First-principles data

HSE06 run on GaVO4 in Cmcm finished: formation energy = -2.20 eV atom⁻¹
r2SCAN run on monoclinic Au₂SiO₃ in No. 9 finished: formation energy = -1.30 eV atom⁻¹
SevenNet-l3i5 (machine-learned potential) run on monoclinic Zn₄STeSe₂ in No. 6 finished: formation energy = -0.65 eV atom⁻¹
MS0 run on LaTe2S in Cmcm (remark: doubtful: it includes the strain energy of another functional's geometry) finished: formation energy = -1.43 eV atom⁻¹
r²SCAN+D3(BJ)+SOC run on BiSb3S2Se4 in Pm finished: formation energy = -0.28 eV atom⁻¹
MACE-MPA-0 (machine-learned potential) run on monoclinic CaNb₂O₆ in No. 12 finished: formation energy = -2.95 eV atom⁻¹ [lab value: CaNb2O6 (Pbcn): formation enthalpy -2664 kJ/mol (powder, 298.15 K)]
r²SCAN+rVV10 run on La5PSe4 in I4/mmm finished: formation energy = -2.21 eV atom⁻¹
r2SCAN run on orthorhombic Co₃NiAu₂Cu₂N₂ in No. 69 finished: formation energy = 0.01 eV atom⁻¹
PET-MAD-S 1.6 (machine-learned potential) run on orthorhombic Cu₄Pd₂AuSn in No. 38 finished: formation energy = -0.13 eV atom⁻¹
HSE06 run on orthorhombic Al₃InPAsSb₂ in No. 38 finished: formation energy = -0.36 eV atom⁻¹
PBEsol run on tetragonal Li₂RaSnSe₄ in No. 121 finished: formation energy = -1.14 eV atom⁻¹
r2SCAN run on orthorhombic PtPd₂Cu in No. 63 finished: formation energy = -0.06 eV atom⁻¹
WC run on tetragonal BaAg₄Sb₂ in No. 136 finished: formation energy = -0.34 eV atom⁻¹
vdW-DF run on Mn4Pt2CuAg in C222 (remark: not the ground state; doubtful: it includes the strain energy of another functional's geometry) finished: formation energy = -0.09 eV atom⁻¹
PBEsol run on β-Zn₃As₂O₆ finished: formation energy = -1.39 eV atom⁻¹
PBEsol run on SmNi4Sn2 in I4/mcm finished: formation energy = -0.41 eV atom⁻¹
MS-PBEl run on tetragonal LaRuNiGa₂ in No. 129 (remark: doubtful: it includes the strain energy of another functional's geometry) finished: formation energy = -0.51 eV atom⁻¹
PET-OMAD-S (machine-learned potential) run on tetragonal AuAlSe₂ in No. 122 finished: formation energy = -0.42 eV atom⁻¹
r²SCAN+rVV10 run on orthorhombic TaW₃Se₈ in No. 25 (remark: doubtful: it includes the strain energy of another functional's geometry) finished: formation energy = -0.68 eV atom⁻¹
MACE-MPA-0 (machine-learned potential) run on tetragonal KBH₄ finished: formation energy = -0.48 eV atom⁻¹ [lab value: KBH4 (cubic, Fm-3m): formation enthalpy -227 kJ/mol, or -0.392 eV/atom]
OFR2 run on Hf7ZrC2N2 in C2 (remark: doubtful: it includes the strain energy of another functional's geometry) finished: formation energy = -1.07 eV atom⁻¹
r2SCAN run on Ru4Ir3RhCo6 in Pm (remark: doubtful: it includes the strain energy of another functional's geometry) finished: formation energy = 0.09 eV atom⁻¹
r²SCAN+rVV10 run on Na4PtO4 in I4/m finished: formation energy = -1.30 eV atom⁻¹
MS1 run on cubic Y₆LuGaO in No. 216 finished: formation energy = -0.71 eV atom⁻¹
LDA run on Mg2ScSn3 in Cmmm (remark: doubtful: it includes the strain energy of another functional's geometry) finished: formation energy = -0.36 eV atom⁻¹
PET-OMat-S (machine-learned potential) run on Y2Ni2Ga in Immm finished: formation energy = -0.57 eV atom⁻¹
HSE06 run on monoclinic FeCo₃Rh₄As₈ in No. 8 (remark: doubtful: it includes the strain energy of another functional's geometry) finished: formation energy = -0.31 eV atom⁻¹
r²SCAN+rVV10 run on monoclinic Ge₂ZrF₈ in No. 12 finished: formation energy = -2.99 eV atom⁻¹
SOGGA run on hexagonal HfNi₆Si₆ in No. 191 (remark: doubtful: it includes the strain energy of another functional's geometry) finished: formation energy = -0.71 eV atom⁻¹
HSE06 run on Pb5S2SeTe2 in C2/m finished: formation energy = -0.51 eV atom⁻¹
HSE06 run on tetragonal GdFe₂B₂ in No. 139 (remark: doubtful: it includes the strain energy of another functional's geometry) finished: formation energy = 0.01 eV atom⁻¹
vdW-DF2 run on orthorhombic Fe₂CoNiGe₈ in No. 71 (remark: doubtful: it includes the strain energy of another functional's geometry) finished: formation energy = 0.14 eV atom⁻¹